formula  symmetry  case  experiment  method  remark  result
AlY₃N  Pm-3m, #221  fixed Sc₃AlN cell  -  DFT (r2SCAN)  -  calculated band gap 0.00 eV
Cu₂GeS₃  Imm2, #44  +2.4% uniaxial deformation along [001], cell otherwise fixed  unstrained Cu2GeS3 (Cc): band gap 1.65 eV (powder, 295 K, quantum-efficiency edge)  hybrid DFT (HSE06)  doubtful  calculated band gap 0.71 eV
K₂SeSO₈  P1, #1  -  -  BEEF-vdW  -  calculated band gap 3.28 eV
AgBa₂P  R-3m, #166  -  -  DFT (LDA)  -  elastic constant C13 22.80 GPa; elastic constant C33 35.31 GPa; elastic constant C44 20.27 GPa; Poisson's ratio (Hill average) 0.294; longitudinal speed of sound in a polycrystal 3.090 km/s; transverse speed of sound in a polycrystal 1.669 km/s
HgPbSSe  P3m1, #156  -  -  DFT (PBEsol)  -  lowest optical phonon at the zone centre (negative if imaginary) 34.75 cm⁻¹
Si₂Ge₃C  Imm2, #44  +2.25% [010]/[100] shear strain  -  MACE-MPA-0 (machine-learned potential)  -  energy relative to the unstrained cell 0.680 meV/atom; shear stress 0.546 GPa
SnI₂  P3m1, #156  +2.25% [0001]/[1-100] shear strain  SnI2 (layered 2H-PbI2 type (1T) monolayer, P-3m1): band gap 2.94 eV (monolayer, film, scanning tunnelling spectroscopy)  DD-RSH-CAM  -  calculated smallest direct gap 2.621 eV
CuCaBa  P4/nmm, #129  -  -  r2SCAN+SOC  -  volume 33.8 Å³ per atom
WN2  P-6m2  -1.2% biaxial strain in the (10-10) plane  -  DFT (r2SCAN)  -  energy relative to the unstrained cell 7.890 meV/atom; mean in-plane stress, positive in tension -11.26 GPa
HfCu₂Na₂Te₄  C2/m, #12  -  -  MACE-MPA-0 (machine-learned potential)  without LO-TO splitting  highest zone-center phonon frequency 146 cm⁻¹
CoAg₄  I4/m, #87  -  -  DFT (PBEsol)  without LO-TO splitting  highest zone-center phonon frequency 209 cm⁻¹
SnSi3  C2/m  -  -  hybrid DFT (HSE06)  -  mean distance from Sn to its 4 nearest neighbours 2.588 Å